Calculated properties

BiTe (bismuth monotelluride) (space group R-3m, rhombohedral) by PBE+D3(BJ) -> V/N 32.0 A^3/atom [experiment: BiTe (P-3m1): volume = 33.94 Å³/atom (diffraction)]
IrLaO4Rb (space group I4mm, tetragonal), (100) biaxial strain, ε = +2% by GGA-PBE -> V/N 14.8 A^3/atom
Cu3Sn (space group Pmmn, orthorhombic) by LDA -> V/N 13.5 A^3/atom [experiment: volume = 14.05 Å³/atom (diffraction)]
As4Ga5Sb (space group Cm, monoclinic), +3% strain applied along the [010] axis by GGA-PBEsol -> V/N 24.1 A^3/atom
CN2Ti2W (space group Imm2, orthorhombic) by PET-OMAD-S (machine-learned potential) -> V/N 9.7 A^3/atom
Ge3Si3N8 (space group C2), +0.8% uniaxial strain along [001] by GGA-PBEsol -> V/N 10.5 A^3/atom
Cd2SSe (space group Cc) by Stillinger-Weber (force field) -> V/N 26.2 A^3/atom
fluorite-type cobalt disilicide, (001) biaxial strain, ε = -2% by SevenNet-l3i5 (machine-learned potential) -> V/N 12.8 A^3/atom [experiment: unstrained CoSi2 (Fm-3m): volume = 12.87 Å³/atom (diffraction)]
AlCo2Mo (space group Cmmm, orthorhombic) by LDA -> V/N 11.8 A^3/atom
Sb2Se3 (antimony selenide) (space group Pnma, orthorhombic), (100) biaxial strain, ε = -0.75% by PBE+D3(BJ) -> V/N 26.1 A^3/atom [experiment: unstrained Sb2Se3 (Pnma): volume = 27.09 Å³/atom (diffraction)]
HfSi4TiW2 (space group Pm, monoclinic) by r²SCAN -> V/N 15.0 A^3/atom
InNi2Sb (space group Immm, orthorhombic), at p = 4 GPa by GGA-PBE -> V/N 15.9 A^3/atom
Cd2Zn6SeS5Te2 (space group Cmm2) by Stillinger-Weber (force field) -> V/N 23.6 A^3/atom
Ni2In-type Mn2Sn (space group P63/mmc, hexagonal) by PET-OMat-S (machine-learned potential) -> V/N 16.0 A^3/atom [experiment: volume = 15.48 Å³/atom (diffraction)]
GaInSb2 (space group Pmn21, orthorhombic) by r²SCAN -> V/N 31.9 A^3/atom
MoNTi (space group I-4m2, tetragonal) by GGA-PBEsol -> V/N 11.7 A^3/atom